Q: What does GW (G₀W₀@PBEsol) give for antifluorite Li2Se in Fm-3m?
A: The calculated minimum direct band gap is 5.034 eV.

Q: What does HSE06@PBE give for IO3Rb in R3m?
A: The calculated minimum direct band gap is 3.843 eV.
Experiment gives it a band gap of 4.0 eV (powder).

Task: estimate the HSE06@PBE result for rock-salt strontium monoxide (under 6 GPa pressure).
Answer: calculated minimum direct band gap 5.025 eV
Experimentally, SrO (NaCl structure, Fm-3m) at ambient pressure has a smallest direct gap of 5.79 eV (2 K, at X).

Task: estimate the GLLB-SC result for zinc-blende InP in F-43m.
Answer: calculated minimum direct band gap 1.484 eV
In the lab, it shows a band gap of 1.34 eV (zincblende, 298 K, direct).

Task: estimate the optB88-vdW result for AlGaN2 in P3m1 ((0001) in-plane biaxial strain of -2.4%).
Answer: calculated minimum direct band gap 2.757 eV

Q: What does r2SCANh give for SSeZn2 in P-4m2 ((001) in-plane biaxial strain of -1%)?
A: The calculated minimum direct band gap is 2.898 eV.

Task: estimate the LAK result for BeHgS2 in R3m (+3.6% strain along [0001], no Poisson relaxation).
Answer: calculated minimum direct band gap 0.980 eV

Q: What does DFT (LDA) give for tetragonal TlInTe2 in I4/mcm (remark: doubtful: the gap is so narrow that the bands may be crossed or inverted)?
A: The calculated minimum direct band gap is 0.276 eV.

Task: estimate the DFT-PBEsol result for AlBN2 in R3m.
Answer: calculated minimum direct band gap 3.815 eV

Task: estimate the DFT-PBE result for B2GaP3 in P3m1 (remark: doubtful: the gap is so narrow that the bands may be crossed or inverted).
Answer: calculated minimum direct band gap 1.040 eV

Q: What does DFT-PBEsol give for zinc-blende CdS in F-43m?
A: The calculated minimum direct band gap is 0.971 eV.
Experiment gives it a band gap of 2.41 eV (cubic).

Task: estimate the DFT-PBE result for antifluorite dilithium telluride in Fm-3m (under 1.5 GPa pressure).
Answer: calculated minimum direct band gap 3.359 eV

Task: estimate the GW (G₀W₀@LDA) result for trimagnesium diantimonide in P-3m1 ((0001) in-plane biaxial strain of -1.5%).
Answer: calculated minimum direct band gap 1.871 eV

Task: estimate the HSE06@PBE result for STeZn2 in R3m ([0001] axis strained uniaxially by -0.5%).
Answer: calculated minimum direct band gap 1.133 eV

Task: estimate the WC result for AlSb in F-43m.
Answer: calculated minimum direct band gap 1.457 eV
Experiment gives AlSb (F-43m) a smallest direct gap of 2.3 eV (zincblende, 0 K, at zone centre).

Q: What does GLLB-SC give for AlBP2 in R3m ((11-20) in-plane biaxial strain of -1%)?
A: The calculated minimum direct band gap is 1.888 eV.

Q: What does hybrid DFT (HSE06) give for anatase-type SnO2 in I41/amd?
A: The calculated minimum direct band gap is 3.696 eV.
In the lab, SnO2 (rutile, P42/mnm) shows a band gap of 3.5 eV.

Task: estimate the PBE+D3(BJ) result for fluorite calcium difluoride.
Answer: calculated minimum direct band gap 7.718 eV
Experiment gives it a smallest direct gap of 11.7 eV (fluorite, single crystal, Γ15-Γ1 interband transition, above exciton peak, reflection spectra).

Task: estimate the GW (G₀W₀@PBE) result for cubic boron monoarsenide (under 5 GPa pressure).
Answer: calculated minimum direct band gap 4.154 eV
As measured, BAs (zinc blende, F-43m) at ambient pressure has a smallest direct gap of 4.12 eV (300 K, spectroscopic ellipsometry).

Task: estimate the PBE0@PBE result for zinc-blende ZnSe ((001) in-plane biaxial strain of -2%).
Answer: calculated minimum direct band gap 3.138 eV
Experimentally, unstrained ZnSe (F-43m) has a band gap of 2.8 eV (bulk).

Task: estimate the DFT (r2SCAN) result for boron nitride in Fmm2 (under 1 GPa pressure).
Answer: calculated minimum direct band gap 5.171 eV
Experimentally, BN (hexagonal (layered), P63/mmc) has a smallest direct gap of 6.42 eV (film, 300 K, photocurrent excitation spectroscopy).

Q: What does GW (G₀W₀@PBE) give for potassium iodide in Fm-3m?
A: The calculated minimum direct band gap is 6.295 eV.
Experimentally, KI (Fm-3m) has a band gap of 6.2 eV (rocksalt).

Task: estimate the HSE06@PBE result for cubic strontium difluoride in Fm-3m ((110) in-plane biaxial strain of +0.75%).
Answer: calculated minimum direct band gap 9.123 eV

Q: What does DFT-PBE give for rhombohedral germanium(II) telluride?
A: The calculated minimum direct band gap is 0.823 eV.

Task: estimate the HSE06@PBE result for Rb3TaO8 in I-42m.
Answer: calculated minimum direct band gap 5.739 eV

Q: What does DFT-PBEsol give for NaNbSe2 in P63/mmc?
A: The calculated minimum direct band gap is 1.220 eV.

Task: estimate the GW (G₀W₀@PBE) result for B1 magnesium monosulfide (shear strain of +4.5% between the [110] and [001] directions).
Answer: calculated minimum direct band gap 4.976 eV

Q: What does DFT-PBEsol give for Al2BP3 in P3m1 ((0001) in-plane biaxial strain of -2.4%)?
A: The calculated minimum direct band gap is 1.398 eV.

Q: What does DFT-PBE give for Al2BN3 in I-4m2?
A: The calculated minimum direct band gap is 3.268 eV.

Task: estimate the DFT (LDA) result for As2BeK4 in R-3m.
Answer: calculated minimum direct band gap 0.823 eV

Task: estimate the DFT (LDA) result for As2HgO6 in P-31m.
Answer: calculated minimum direct band gap 1.697 eV

Task: estimate the PBE0 result for indium monoiodide in Cmcm (under 4 GPa pressure).
Answer: calculated minimum direct band gap 1.527 eV